Computed values

Task: estimate the HSE12 result for trigonal MgZn2O3 in P-3m1.
Answer: theoretical energy band gap 4.28 eV
In the lab, MgZn2O3 (alloy, P63mc) shows a band gap of 3.99 eV (film, optical transmission).

Task: estimate the r²SCAN result for cubic Sc5AgSe8 in F-43m.
Answer: harmonic mean of the directional hole effective masses 0.680 m₀

Task: estimate the r²SCAN result for tetragonal BaZrIr in P4/nmm.
Answer: mean atomic volume 28.3 Å3/atom

Q: What does OFR2 give for L12 MnNi3?
A: The near-Fermi-level density of states (DOS, window half-width ≈ 0.4 eV) is 0.942 states/eV per atom, the near-EF spin polarization is 2.98 % and the max. atomic spin moment ms is 3.388 Bohr magnetons.
When it is measured, the ordered moment is 3.18 μB (for Mn, ordered alloy, average Mn moment).

Task: estimate the HSE06 result for a (100) slab of FePd2Cu (~8 Å thick ({110} of the parent tetragonal lattice), outermost Cu replaced by Ni).
Answer: electron work function 4.57 eV

Task: estimate the N12 result for a neutral Ru vacancy in Ti3RuCu2 in P4/mmm (24-atom cell) (remark: doubtful).
Answer: total spin moment ms of the cell 3.611 Bohr magnetons

Task: estimate the PET-OMat-S (machine-learned potential) result for Ca2Pb4Te2Se3S in Pmmm.
Answer: bulk modulus B 44 GPa

Q: What does MACE-MPA-0 (machine-learned potential) give for MoFe3Ir12 in P4/mmm (remark: not the ground state)?
A: The formation energy from the elements is -0.11 eV per atom.

Task: estimate the rSCAN result for tetragonal Cr2Co in I4/mmm.
Answer: near-Fermi-level density of states (DOS, window half-width ≈ 0.4 eV) 0.854 states/eV per atom

Q: What does HSE06 give for orthorhombic Sr2ZnPAs in Cmc21?
A: The formation energy from the elements is -1.07 eV per atom.

Q: What does GLLB-SC give for rhombohedral Sr3SiN3 in R-3?
A: The harmonic mean of the directional hole effective masses is 0.878 m₀.

Q: What does rVV10 give for Pb substituting for In in Ni3In in P63/mmc (1 in 6) (remark: doubtful: it includes the strain energy of another functional's geometry)?
A: The substitutional energy is 0.84 eV.

Task: estimate the HISS result for tetragonal Nb2Co2In in P4/mbm.
Answer: near-Fermi-level density of states (DOS, window half-width ≈ 0.2 eV) 0.458 states/eV per atom

Q: What does GGA-PBEsol give for monoclinic FeCo6Ni2 in C2/m?
A: The formation energy from the elements is 0.00 eV per atom.

Q: What does PBEsol+SOC give for trigonal CsVMo2O8 in P-3m1?
A: The max. atomic spin moment ms is 1.588 Bohr magnetons and the maximum on-site orbital magnetic moment (absolute value) is 0.056 Bohr magnetons.

Q: What does r²SCAN give for W substituting for Co in Mn2CoAl in F-43m (1 in 8) (remark: doubtful)?
A: The lattice parameter along the a axis is 5.934 angstrom, the ⟨d⟩ from the doped site to its 8 NNs is 2.657 angstrom and the ΔV_atom/V_atom is 1.398 %.